Calculated properties

PdF2-type NiF2, spins up-up-down-down | DD-RSH-CAM | calculated band gap 8.75 eV [lab value: NiF2 (P42/mnm): band gap 9.0 eV]
Pb2Li2STeF2 [P4mm] | LDA | volume 18.5 Å³/atom
Pb3TaTi2O9 [P-3m1] | SCAN (remark: doubtful: it includes the strain energy of another functional's geometry) | formation energy -2.51 eV/atom
rhombohedral Sc2Al3BN6 [R3], +2% biaxial strain in the (0001) plane | SOGGA | electron effective mass 1.11 m_e
tetragonal NbMn2Fe [P4/mmm] | MS1 (remark: doubtful: it includes the strain energy of another functional's geometry) | formation energy 0.14 eV/atom
rhombohedral CSe2 [R-3c] | r2SCAN+rVV10 | formation energy 0.69 eV/atom
tetragonal TaVIr2 [I4mm] | SevenNet-l3i5 (machine-learned potential) | transverse speed of sound in a polycrystal 2.013 km/s | elastic Debye temperature 274.1 K
trigonal YScGa2O6 [P-3] | vdW-DF2 (remark: doubtful: it includes the strain energy of another functional's geometry) | formation energy -2.91 eV/atom
rhombohedral CoGeO3 [R32], spins ferromagnetic | r2SCAN | magnetic moment 0.60 μB/atom
Ba4MnCuSi6 [Fmm2] | r2SCAN (remark: not the ground state) | bulk modulus 55 GPa
Fe2P-type Pd2Si | LDA | volume 13.6 Å³/atom [lab value: volume 13.94 Å³/atom (diffraction)]
monoclinic MgSnS3 [C2/c] | r2SCAN | mean distance from the Sn site to its 4 nearest neighbours 2.408 Å
orthorhombic Ta6VFe [Pmmm] | r2SCAN | density of states within about 0.4 eV of the Fermi level 1.014 states/eV per atom | spin polarisation near the Fermi level -6.55 % | largest spin moment on one atom 1.407 μB | energy relative to the I4/mmm order -23.50 meV/atom
tetragonal AgNi [P4/mmm] | PBEsol (remark: doubtful) | reflectance at 589 nm 54.42 % | extinction coefficient at 589 nm 3.077
AgSe [I4/m], +2.4% uniaxial strain along [001] | r2SCAN | mean transverse strain -0.778 %
orthorhombic BeCu2SiSe4 [Pmm2] | SevenNet-0 (machine-learned potential) | volume 20.2 Å³/atom
rhombohedral CoNiGe2Si2 [R3m], +3% biaxial strain in the (0001) plane, other dimensions held | r2SCAN | density of states within about 0.2 eV of the Fermi level 0.230 states/eV per atom | mean in-plane stress, positive in tension 9.153 GPa
monoclinic Sn5Si4C3 [Pm], on the lattice of Ge5Si4C3 | TM | density of states within about 0.4 eV of the Fermi level 0.147 states/eV per atom
cubic PdAgZnTl [F-43m] | LDA | density of states within about 0.2 eV of the Fermi level 0.350 states/eV per atom | mean Fermi velocity 9.463 10⁵ m/s
Ni5Al [Pmmn] | MACE-MPA-0 (machine-learned potential) | bulk modulus 180 GPa
monoclinic SnPt2MoTe8 [P2/m] | LDA (remark: doubtful: it includes the strain energy of another functional's geometry) | formation energy -0.18 eV/atom
cubic Cs2BiF6 [Fm-3m] | r2SCAN | lattice constant a 9.284 Å | density 4.888 g/cm³ | mean distance to the nearest neighbour 2.393 Å
trigonal In3AlNAs3 [P3m1] | r2SCAN | lattice constant a 4.042 Å | lattice constant c 13.33 Å | density 5.372 g/cm³ | mean distance to the nearest neighbour 2.403 Å | longest distance from In to its first shell of neighbours 2.656 Å
monoclinic Sr2CaB2Se6 [C2/m] | HSE06 | density 4.085 g/cm³ | mean distance to the nearest neighbour 2.254 Å | lattice constant a 11.68 Å | lattice constant b 6.832 Å | lattice constant c 8.191 Å | β of the conventional cell 117.9 °